DFT results

Q: What does PET-OMAD-S+D3(BJ) (machine-learned potential) give for rhombohedral ordered AlP₀.₇₅As₀.₂₅ (R3m) (-1% uniaxial strain along [11-20])?
A: The atomic volume is 20 Å3/atom.

Task: estimate the LDA result for B1 yttrium monophosphide.
Answer: N(E) within ~0.2 eV of E_F 0.114 states/eV per atom

Task: estimate the PBEsol result for CdHg5Te6 (P31m) (remark: without LO-TO splitting).
Answer: highest-frequency Γ mode without LO–TO splitting 148 cm⁻¹

Task: estimate the LDA result for trigonal SrAlGeH (P3m1).
Answer: compression modulus 57 GPa

Task: estimate the r2SCAN result for hexagonal Na₆SbBi (P6̄m2) (+0.5% uniaxial strain along [1-100]).
Answer: strain energy 0.088 meV atom⁻¹ and axial stress under uniaxial loading (tensile positive) 0.189 GPa

Task: estimate the LDA result for rhombohedral MgZnSi₂O₆ (R3).
Answer: reciprocal of the direction-averaged inverse hole effective mass 2.101 m_e, G_VRH 109.8 GPa, VRH-averaged elastic modulus E 282.3 GPa, C11 461.1 GPa and C12 165.0 GPa

Task: estimate the PW91 result for Zr4CoAu (I422) (+3.6% shear strain between [100] and [001]).
Answer: N(E) within ~0.2 eV of E_F 1.291 states/eV per atom

Q: What does SevenNet-l3i5 (machine-learned potential) give for monoclinic HfSiN₂O (Cc)?
A: The atomic volume is 15 Å3/atom.

Q: What does LDA give for tetragonal AuInSi (I4mm) (remark: doubtful: it includes the strain energy of another functional's geometry)?
A: The enthalpy of formation is 0.2 eV atom⁻¹.

Q: What does PBEsol give for tetragonal MoGeHf (I4mm)?
A: The enthalpy of formation is -0.3 eV atom⁻¹.

Task: estimate the MACE-MPA-0 (machine-learned potential) result for Pb2CuIn (P4/mmm) (on the lattice of Pt2CuIn).
Answer: C44 94.26 GPa and ν_H 0.436

Q: What does PBE give for CuGaS2 (P3m1) (-1.5% biaxial strain in the (0001) plane)?
A: The perpendicular strain ε_⊥ along the (0001) normal is 0.860 %.

Task: estimate the PBEsol result for orthorhombic Ti₂VMn₂Zn₃ (Amm2) (+1% biaxial strain in the (001) plane) (remark: doubtful).
Answer: longest Ti–X distance (X = first-shell neighbor) 3.194 Å and perpendicular strain ε_⊥ along the (001) normal -1.471 %

In the lab, unstrained CeRu2Si2 (I4/mmm) shows a volume of 17.15 Å³/atom (diffraction).
Task: estimate the r2SCAN result for CeRu2Si2 (I4/mmm) (-0.5% biaxial strain in the (001) plane).
Answer: atomic volume 17 Å3/atom

Task: estimate the PBEsol result for orthorhombic CoPtSi₂ (Pmm2) (remark: doubtful).
Answer: N(E) within ~0.2 eV of E_F 0.509 states/eV per atom

Q: What does r2SCAN give for rhombohedral RuAu₄ (R3̄m) (+1.5% biaxial strain in the (0001) plane)?
A: The N(E) within ~0.2 eV of E_F is 0.514 states/eV per atom, the spin polarization around the Fermi energy is -24.94 % and the largest local spin magnetic moment μ_spin is 1.475 μB.

Task: estimate the r2SCAN result for hexagonal WC₂ (P6₂22).
Answer: enthalpy of formation 1.3 eV atom⁻¹

Q: What does MEAM (force field) give for trigonal MnCo₂ (P3̄m1) (remark: without LO-TO splitting)?
A: The highest-frequency Γ mode without LO–TO splitting is 237 cm⁻¹.

Q: What does r2SCAN+rVV10 give for monoclinic Al₃B₄N₇ (Cm) (at 4 GPa)?
A: The a is 7.296 Å, the lattice constant b is 5.988 Å, the unit-cell parameter c is 7.239 Å, the theoretical density is 2.677 g cm⁻³, the mean nearest-neighbor separation is 1.513 Å and the shortest center-to-vertex distance in the N coordination polyhedron is 1.408 Å.

Task: estimate the MACE-MPA-0 (machine-learned potential) result for orthorhombic SrCaNi₅Zn₅ (Cmm2).
Answer: compression modulus 80 GPa

Task: estimate the PBE result for Zr4FeP (P4/mcc).
Answer: magnetic moment per atom 0.0 μB per atom

Task: estimate the PBEsol result for monoclinic Ta₃Nb₃C₂N₄ (Cm) (+1% biaxial strain in the (001) plane).
Answer: atomic volume 11 Å3/atom

Q: What does PBE+U give for rhombohedral Bi₂AlFeO₆ (R3) (remark: not the ground state)?
A: The largest local spin magnetic moment μ_spin is 4.110 μB.

As measured, La2O3 (P-3m1) has a band gap of 6.0 eV.
Task: estimate the LDA result for hexagonal La2O3 (P-3m1).
Answer: computed energy gap 3.7 eV

Q: What does PBEsol give for rhombohedral antimony (-2% biaxial strain in the (0001) plane)?
A: The Fermi velocity averaged over the Fermi surface is 6.496 10⁵ m/s, the strain energy is 7.156 meV atom⁻¹ and the average in-plane stress (tensile positive) is -1.630 GPa.

Task: estimate the PBE result for an isolated sheet of ordered W₀.₅Mo₀.₅S₂ (-1% biaxial strain in its plane).
Answer: reciprocal of the direction-averaged inverse hole effective mass 0.501 m_e, strain energy 3.415 meV atom⁻¹ and average in-plane stress σ_2D (+ tensile, − compressive) -1.769 N/m

Task: estimate the SevenNet-l3i5 (machine-learned potential) result for orthorhombic Hf₂ZrC₃ (Cmmm).
Answer: atomic volume 13 Å3/atom

Q: What does PBEsol give for monoclinic In₂AlN₂As (Pm) (-0.8% biaxial strain in the (010) plane)?
A: The N(E) within ~0.4 eV of E_F is 0.102 states/eV per atom, the strain energy is 1.280 meV atom⁻¹ and the average in-plane stress (tensile positive) is -1.581 GPa.

Q: What does PBEsol give for monoclinic Pb₃ZrTi₂O₉ (Cm)?
A: The computed energy gap is 2.1 eV.

Task: estimate the LDA result for trigonal In₄GaAlN₆ (P3m1) (remark: doubtful: it includes the strain energy of another functional's geometry).
Answer: enthalpy of formation -0.6 eV atom⁻¹

Q: What does PBE give for orthorhombic Ba₃AlAs₃ (Cmce)?
A: The reciprocal of the direction-averaged inverse hole effective mass is 0.677 m_e.

As measured, unstrained LiMnPO4 (olivine, Pnma) has an ordered moment of 5.2 μB (for Mn, neutron diffraction).
Task: estimate the r2SCAN result for orthorhombic LMP (Pnma) (+3% uniaxial strain along [001], other dimensions held) (remark: not the ground state).
Answer: largest local spin magnetic moment μ_spin 4.581 μB